Compound; Symmetry; System; Theory; Remark; Result; experiment
rutile SnO2; P42/mnm; (100) surface, 9.7 Å film; r2SCAN; -; IP 8.43 eV; SnO2 (P42/mnm): ionisation energy = 8.6 eV
monoclinic HfLi2O3; C2/m; (100)-oriented surface, 9.3 Å film; HSE06@PBE; -; IP 7.19 eV; -
cubic La2O3; Ia-3; neutral O vacancy, 40-atom cell, La-rich; PBEsol; -; ΔEf 0.56 eV; -
hexagonal CuO; P63mc; (10-10)-oriented surface, 10.6 Å film; PBEsol; -; average DOS within approximately ±0.2 eV of the Fermi level 1.068 states/eV per atom; -
Pb5SnO6; Pm; sheet, 1 layer; rVV10; -; cleavage energy Ecl 0.47 J/m^2; -
B1 InN; -; (110)-oriented surface, 6.6 Å film; PBEsol; -; "average nearest-neighbour interatomic distance 2.208 Å; height difference between the highest and lowest nuclei in the film 4.813 Å; shortest interatomic contact 2.178 Å"; -
tetragonal CoMnNi6; P4/mmm; neutral antisite Mn on the Co sublattice (MnCo), 32-atom cell, from the pure elements; r2SCAN; doubtful: it includes the strain energy of another functional's geometry; ΔEf -1.11 eV; -
tetragonal FeGaMo; I4mm; -; revPBE; doubtful: it includes the strain energy of another functional's geometry; formation enthalpy 0.06 eV per atom; -
β-Ge3N4; -; (0001)-oriented surface, 7.8 Å film; PET-OMAD-S+D3(BJ) (machine-learned potential); -; surface energy per unit area 2.41 J/m^2; -
PdInSn; P3m1; (11-20) surface, 3.4 Å film; r2SCAN; doubtful; average DOS within approximately ±0.2 eV of the Fermi level 0.602 states/eV per atom; -
rhombohedral CoNiSi4; R-3m; Ag incorporated on the Co sublattice (AgCo), 1 in 4; PBE; -; average DOS within approximately ±0.4 eV of the Fermi level 0.252 states/eV per atom; -
tetragonal GePtTi; I-4m2; neutral antisite Ti on the Ge sublattice (TiGe), under +0.8% of biaxial strain in the (001) plane (on the ordered crystal's own axes), 24-atom cell; PBEsol; -; "mean radial displacement of the defect's first coordination shell (positive outward) -0.075 Å; largest displacement magnitude among host-lattice atoms 0.075 Å"; -
Co3NiSi8; I4/mmm; neutral Co vacancy (site 2 of 2), 24-atom cell, from the pure elements; LDA; -; ΔEf 2.95 eV; -
monoclinic Cd3Mg5S5Se3; Cm; -; PET-MAD-S 1.6 (machine-learned potential); -; formation enthalpy -1.30 eV per atom; -
hexagonal BaNbO3; P63/mmc; -; AM05; -; average DOS within approximately ±0.4 eV of the Fermi level 0.228 states/eV per atom; -
tetragonal AgF6PdRb2; I4/mmm; (100)-oriented surface, 9.2 Å film; PBEsol; -; workfunction 5.33 eV; -
orthorhombic FeInS4Sc; Imma; -; PBE; -; atomic volume 21.2 A^3/atom; -
AsGa; -; -; PBE; -; "polycrystalline P-wave velocity 4.763 km s⁻¹; shear sound speed (polycrystalline) 2.816 km s⁻¹; elastic Debye temperature θD 323.2 K"; longitudinal speed of sound = 5150 m/s, transverse speed of sound = 3.35 km/s (single crystal, 300 K, piezoelectrically active shear mode), Debye temperature = 360 K (300 K)
Al3P2As; Cm; -; GFN1-xTB (tight binding); -; "VRH shear modulus G 34.96 GPa; Young's modulus E in the Hill approximation 89.79 GPa"; -
NbMo2; Fmmm; (010) surface, 11.3 Å film; r2SCAN; doubtful: it includes the strain energy of another functional's geometry; surface energy per unit area 2.74 J/m^2; -
elpasolite AlF6K2Na; -; -; PBEsol; -; atomic volume 13.4 A^3/atom; volume = 13.36 Å³/atom (diffraction)
monoclinic CoGe; -; (100)-oriented surface, 5.7 Å film; PBEsol; -; surface energy per unit area 2.04 J/m^2; -
orthorhombic BaH2; Pnma; La incorporated on the Ba sublattice (LaBa), 1 in 8; r2SCAN; doubtful; "net magnetic moment of the simulation cell (spin only) 0.384 μB; maximum local spin moment 0.052 μB"; -
trigonal CaGaGeH; P3m1; (11-20)-oriented surface, 10.4 Å film; PBE; -; EA 3.63 eV; -